First-principles data

CsHg4As3 in P4/mmm, No. 123 by r²SCAN => electronic density of states near the Fermi level (within about 0.2 eV) 0.268 states/eV per atom
La2MnFeO6 in P4/mmm, No. 123 by GGA-PBE => electronic density of states near the Fermi level (within about 0.2 eV) 0.310 states/eV per atom, electron spin polarization in an energy window around EF -42.88 %
BaPbSn2S4 in C2/m, No. 12, under biaxial strain of +1.5% in the (010) plane, other dimensions fixed by GGA-PBEsol => theoretical minimum direct band gap 0.977 eV
ScTaCl8 in P2, No. 3, [010]–[100] shear strain: +4.5% by r2SCANh => theoretical band gap Eg 3.0 eV
SnHfSiO6 in P2, No. 3, +3% uniaxial strain parallel to [010] by DFT-LDA => mean atomic volume 20 Å3/atom
ordered In0.5Al0.5P in P-4m2, No. 115, -1% uniaxial strain parallel to [001] by GGA-PBE => hole eff. mass (directional harmonic avg.) 0.246 m_e, E(ε) − E(0) 0.505 meV per atom, axial stress under uniaxial loading (tensile positive) -0.659 GPa
KTiSSe in Pmm2, No. 25 by HSE => net spin moment 0.2 μB per atom
ordered TiSe0.25S1.75, nanosheet, uniaxial Δa/a0 = -0.75%, with a the shortest lattice vector by MACE-MPA-0 (machine-learned potential) => E(ε) − E(0) 0.495 meV per atom, 2D uniaxial stress σ (positive in tension) -0.618 N/m
In2Cu in P-3m1, No. 164 by RPBE (remark: doubtful: it includes the strain energy of another functional's geometry) => formation energy 0.1 eV atom⁻¹
Nb2SiC in P4/mmm, No. 123 by r²SCAN => c13 81.26 GPa, c33 444.0 GPa, c44 84.29 GPa, Poisson's ratio νH in the Hill approximation 0.256, aggregate compressional wave velocity VP 7.395 km s⁻¹, isotropic aggregate VS 4.233 km s⁻¹
Yb2RbTlS2Se2 in R3m, No. 160, biaxially strained by -2.4% in the (0001) plane by GGA-PBEsol (remark: doubtful) => electronic density of states near the Fermi level (within about 0.2 eV) 1.537 states/eV per atom, E(ε) − E(0) 6.499 meV per atom
WHfCN in R3m, No. 160 by GGA-PBEsol => ρ 14.80 g/cc, average nearest-neighbor distance ⟨dNN⟩ 2.187 Å, cell parameter a 3.138 Å, lattice constant c 15.33 Å, average distance from the W site to its 6 nearest neighbors 2.200 Å
Sc3Hf2N3O4 in Immm, No. 71, with the lattice vectors of Sc3Ti2N3O4 by DFT-LDA => electronic density of states near the Fermi level (within about 0.4 eV) 0.118 states/eV per atom
NiAs-type molybdenum mononitride in P63/mmc, No. 194 by DFT-LDA => electronic density of states near the Fermi level (within about 0.2 eV) 0.465 states/eV per atom, average vF 6.977 10⁵ m/s
ordered Ru3Ge0.5Si0.5 in R-3m, No. 166 by GGA-PBEsol => cell parameter a 4.238 Å, lattice constant c 20.84 Å, ρ 10.87 g/cc, average nearest-neighbor distance ⟨dNN⟩ 2.469 Å
SnSi3CGe3 in Cm, No. 8, under biaxial strain of +1.5% in the (010) plane, other dimensions fixed by PET-OMAD-S (machine-learned potential) => E(ε) − E(0) 5.363 meV per atom, average in-plane normal stress (+ tensile, − compressive) 2.853 GPa
Ta2Mo2O11 in R-3m, No. 166 by optB86b-vdW => theoretical band gap Eg 2.6 eV
TaMoSe3Te in P3m1, No. 156 by optB88-vdW => formation energy -0.6 eV atom⁻¹
Na4AsBr in I4/mmm, No. 139, biaxially strained by -3% in the (001) plane by DFT-LDA => mean atomic volume 25 Å3/atom
α-quartz silica in P3221, No. 154, biaxially strained by +0.5% in the (0001) plane by HSE => theoretical minimum direct band gap 7.968 eV [experimental value: unstrained SiO2 (P42/mnm): optical gap 8.75 eV (single crystal, 290 K, optical absorption threshold)]
ordered HgS0.2Se0.8 in R3m, No. 160, +1% uniaxial strain parallel to [0001] by GGA-PBEsol => mean lateral strain ε_lat -0.315 %
Si3Ge5 in P-43m by r²SCAN => CBM effective mass 0.12 m_e
In2Al2AsSb3 in Imm2, No. 44, under 0.5 GPa pressure by r²SCAN => mean atomic volume 25 Å3/atom
ordered Ge0.5Si0.5O2 in P21, No. 4, biaxially strained by -0.75% in the (001) plane by PET-OMat-S+D3(BJ) (machine-learned potential) => mean atomic volume 14 Å3/atom